Compound	Symmetry	System	Theory	Remark	Result	expt.
Cu3V	I4/mmm	cell parameters taken from VNi3	LDA	-	net magnetic moment 0.00 μB per atom	-
niobium monoarsenide (NbAs)	P-6m2	-	HSE06	-	volume 17.2 Å³ per atom	NbAs (I41md): volume = 17.39 Å³/atom (diffraction)
SnCuBaSb	Cmcm	-	r2SCAN	without LO-TO splitting	highest zone-center phonon frequency 160 cm⁻¹	-
Rb2HfCl6	P-3m1	-	PBEsol	-	calculated smallest direct gap 4.021 eV	-